Calculated properties

Task: estimate the r²SCAN+rVV10 result for In2Ga2PSb3 (P3m1).
Answer: theoretical energy separation between the highest filled and lowest empty states 0.000 eV

Q: What does r²SCAN+rVV10 give for W substituting for V in corundum-type V2O3 (R-3c) (1 in 16)?
A: The average DOS within approximately ±0.4 eV of the Fermi level is 0.467 states/eV per atom, the spin polarization ratio near the Fermi energy is 77.42 %, the cell spin magnetic moment is 27.03 μB and the largest on-site spin moment is 1.659 μB.

Q: What does GGA-PBEsol give for As on the S site (next to 2 Ac, 1 La and 3 Rb) in Rb2AcLaS4 (P2/m) (on 1 of 16 sublattice sites)?
A: The substitution energy is 3.4 eV.

Q: What does HSEsol give for Ti3GeC(110) surface (Cmcm) (d_slab = 6.0 Å)?
A: The average DOS within approximately ±0.2 eV of the Fermi level is 0.411 states/eV per atom.

Q: What does rMS-RPBEl give for CoNi5Al9 (R3) (remark: doubtful: it includes the strain energy of another functional's geometry)?
A: The formation energy per atom is -0.6 eV/atom.

Q: What does BEEF-vdW give for Y12SiGeTe6Se4 (C2/m) (remark: doubtful: it includes the strain energy of another functional's geometry)?
A: The formation energy per atom is -1.4 eV/atom.

Q: What does HSE12s give for the (110) surface of Ta3Nb4 (I4/mmm) (11.6 Å film) (remark: doubtful)?
A: The average DOS within approximately ±0.2 eV of the Fermi level is 1.214 states/eV per atom.

Q: What does r²SCAN+D3(BJ) give for ordered FrBr0.8I0.2(100) surface (Immm) (d_slab = 5.2 Å)?
A: The specific surface energy is 0.2 J/m².

Q: What does GGA-PBEsol give for a thin (100)-oriented layer of Au3SbBi2 (~14 Å thick ({11-20} of the parent hexagonal lattice), outermost Bi replaced by Sn)?
A: The theoretical energy band gap is 0.0 eV.

Task: estimate the optB88-vdW result for Na on the Ca site in Ba2CaTaO6 (C2/m) (on 1 of 4 sublattice sites) (remark: doubtful: it includes the strain energy of another functional's geometry).
Answer: substitution energy 5.0 eV

Q: What does HSE06 give for Ba2BiNbO6 (I4/m)?
A: The theoretical largest energy gap near the Fermi level is 3.298 eV and the theoretical energy separation between the highest filled and lowest empty states is 3.298 eV.
In experiments on Ba2BiNbO6 (double perovskite, R-3), the band gap is 2.8 eV (film, 300 K, UV-vis-NIR absorption).

Q: What does r²SCAN give for a neutral O-site vacancy (site 2 of 2) in IrAl2O6 (P4_2/mnm) (36-atom supercell, referenced to the pure elements)?
A: The formation energy E_f is 2.5 eV.